DFT results

tetragonal CaSr₄O₅ (No. 87) by r²SCAN => a 8.045 Å, unit-cell edge length c 5.101 Å, mass per unit volume 4.734 g/cm3, mean NN distance 2.491 Å, average distance d_avg from Sr to the 6 nearest atoms 2.562 Å
wurtzite ZnTe, +2% biaxial strain in the (11-20) plane by HSE => computed lowest direct bandgap 1.905 eV, strain energy per atom 6.533 meV atom⁻¹, mean in-plane normal stress in the tension-positive convention 1.786 GPa [experiment: ZnTe (P63mc): band gap = 2.3 eV (nanostructure, micro-photoluminescence of single nanowires at room temperature)]
orthorhombic AlHf₂Si₂ (No. 71), -0.8% biaxial strain in the (010) plane by r2SCAN+SOC => atomic volume 16.4 A^3/atom
FrAg3S2 (P-3m1) by GGA-PBEsol => elastic Debye temperature θD 123.3 K
tetragonal GaZnTiTa (No. 119) by MS1 => enthalpy of formation -0.29 eV/atom
AgLiIn2Se4 (I-4) by PET-OMat-S (machine-learned potential) => VRH shear modulus G 13.89 GPa, Young's modulus (Voigt–Reuss–Hill average) 36.87 GPa, single-crystal elastic constant C11 46.41 GPa, single-crystal elastic constant C12 29.40 GPa, single-crystal elastic constant C13 30.44 GPa, single-crystal elastic constant C33 47.91 GPa
rhombohedral PdSrBr₆ (No. 166) by PET-MAD-S 1.6+D3(BJ) (machine-learned potential) (remark: doubtful: it relaxed to a cell whose proportions differ from the given one's by over 8%) => VRH shear modulus G 8.39 GPa, Young's modulus (Voigt–Reuss–Hill average) 21.55 GPa, single-crystal elastic constant C11 17.15 GPa, single-crystal elastic constant C12 9.02 GPa, single-crystal elastic constant C13 20.51 GPa, single-crystal elastic constant C33 61.30 GPa
Cu3InC (Pm-3m) by WC => computed VBM–CBM gap 0.00 eV
trigonal WZr₃Ti₂C₃ (No. 156) by HSE => enthalpy of formation -0.56 eV/atom
monoclinic Al₇InN₅AsP₂ (No. 6) by HSE => computed VBM–CBM gap 0.35 eV
triclinic GaInCu₂Se₃S (No. 1) by HSE => atomic volume 22.6 A^3/atom
CoB (Cmcm), +2.25% shear strain between [010] and [100] by MACE-MPA-0 (machine-learned potential) => frequency of the lowest Γ-point optical mode (negative values denote imaginary frequencies) 193.9 cm⁻¹